According to PBEsol, MnPt2 (space group #71) (remark: not the ground state) has a Poisson's ratio (Voigt–Reuss–Hill average) of 0.342, a longitudinal wave velocity of the polycrystalline aggregate of 4.252 km s⁻¹, an aggregate shear-wave velocity VS of 2.085 km s⁻¹ and a Debye temperature from elastic constants of 287.3 K.
At the r²SCAN level, Fe3CoNi (space group Cmcm) shows a Poisson's ratio (Voigt–Reuss–Hill average) of 0.312, a longitudinal wave velocity of the polycrystalline aggregate of 6.024 km s⁻¹, an aggregate shear-wave velocity VS of 3.148 km s⁻¹ and a Debye temperature from elastic constants of 465.9 K.
At the LDA level, Rb2PdH6 (space group #225) shows a Poisson's ratio (Voigt–Reuss–Hill average) of 0.317, a longitudinal wave velocity of the polycrystalline aggregate of 2.956 km s⁻¹, an aggregate shear-wave velocity VS of 1.531 km s⁻¹ and a Debye temperature from elastic constants of 204.0 K.
According to PBEsol, MgAgTe2 (space group Amm2) has a Poisson's ratio (Voigt–Reuss–Hill average) of 0.312, a longitudinal wave velocity of the polycrystalline aggregate of 2.945 km s⁻¹, an aggregate shear-wave velocity VS of 1.540 km s⁻¹ and a Debye temperature from elastic constants of 174.9 K.
According to PBEsol, TiNbN2 (space group #25) has a Poisson's ratio (Voigt–Reuss–Hill average) of 0.243, a longitudinal wave velocity of the polycrystalline aggregate of 8.906 km s⁻¹, an aggregate shear-wave velocity VS of 5.188 km s⁻¹ and a Debye temperature from elastic constants of 792.9 K.
At the r2SCAN+D3(BJ) level, CuSiSO2 (space group Pmc21) shows a Poisson's ratio (Voigt–Reuss–Hill average) of 0.265.
According to r²SCAN, B2 PdCu has a Poisson's ratio (Voigt–Reuss–Hill average) of 0.364.
At the PBEsol level, Ti3SnC (space group #221) shows a Poisson's ratio (Voigt–Reuss–Hill average) of 0.376, a longitudinal wave velocity of the polycrystalline aggregate of 5.983 km s⁻¹, an aggregate shear-wave velocity VS of 2.664 km s⁻¹ and a Debye temperature from elastic constants of 364.8 K.
At the r²SCAN level, B2 CsI (at 2 GPa) shows a Poisson's ratio (Voigt–Reuss–Hill average) of 0.270, a longitudinal wave velocity of the polycrystalline aggregate of 2.752 km s⁻¹, an aggregate shear-wave velocity VS of 1.544 km s⁻¹ and a Debye temperature from elastic constants of 145.4 K. In the lab, CsI (CsCl type, Pm-3m) at ambient pressure shows a Poisson's ratio of 0.255 (286 K, Hill average from single-crystal constants, ultrasonic pulse), a longitudinal speed of sound of 2.225 km/s (286 K, Hill average from single-crystal constants, ultrasonic pulse), a transverse speed of sound of 1.276 km/s (286 K, Hill average of single-crystal elastic constants, ultrasonic pulse) and a Debye temperature of 120 K (calorimetric).
According to PBEsol, VFeO3 (space group R3c) (remark: doubtful) has a Poisson's ratio (Voigt–Reuss–Hill average) of 0.387, a longitudinal wave velocity of the polycrystalline aggregate of 7.402 km s⁻¹, an aggregate shear-wave velocity VS of 3.184 km s⁻¹ and a Debye temperature from elastic constants of 503.2 K.
According to r²SCAN, Ti6InPb (space group #200) has a Poisson's ratio (Voigt–Reuss–Hill average) of 0.327, a longitudinal wave velocity of the polycrystalline aggregate of 5.039 km s⁻¹, an aggregate shear-wave velocity VS of 2.557 km s⁻¹ and a Debye temperature from elastic constants of 324.4 K.
According to PBEsol, RuNiSi2 (space group #8) has a Poisson's ratio (Voigt–Reuss–Hill average) of 0.302, a longitudinal wave velocity of the polycrystalline aggregate of 6.974 km s⁻¹, an aggregate shear-wave velocity VS of 3.717 km s⁻¹ and a Debye temperature from elastic constants of 541.0 K.
According to LDA, gamma-CuI (space group F-43m) (at 1 GPa) has a Poisson's ratio (Voigt–Reuss–Hill average) of 0.366, a longitudinal wave velocity of the polycrystalline aggregate of 3.660 km s⁻¹, an aggregate shear-wave velocity VS of 1.685 km s⁻¹ and a Debye temperature from elastic constants of 193.5 K. Measurements on CuI (F-43m) at ambient pressure find a Debye temperature of 165 K (from elastic constants, from the elastic constants measured by Hanson et al.). Measurements on CuI (zincblende, F-43m) at ambient pressure find a longitudinal speed of sound of 2.797 km/s (single crystal, 300 K, Hill average of single-crystal constants, ultrasonic pulse).
According to PBEsol, Hf8Co2MgAg (space group #139) has a Poisson's ratio (Voigt–Reuss–Hill average) of 0.299, a longitudinal wave velocity of the polycrystalline aggregate of 3.920 km s⁻¹, an aggregate shear-wave velocity VS of 2.099 km s⁻¹ and a Debye temperature from elastic constants of 262.3 K.
According to PBEsol, LiMgHgSb (space group #216) has a Poisson's ratio (Voigt–Reuss–Hill average) of 0.262, a longitudinal wave velocity of the polycrystalline aggregate of 3.395 km s⁻¹, an aggregate shear-wave velocity VS of 1.929 km s⁻¹ and a Debye temperature from elastic constants of 230.6 K.
According to PBEsol, IrCu2Al (space group #10) has a Poisson's ratio (Voigt–Reuss–Hill average) of 0.333, a longitudinal wave velocity of the polycrystalline aggregate of 5.152 km s⁻¹, an aggregate shear-wave velocity VS of 2.578 km s⁻¹ and a Debye temperature from elastic constants of 369.1 K.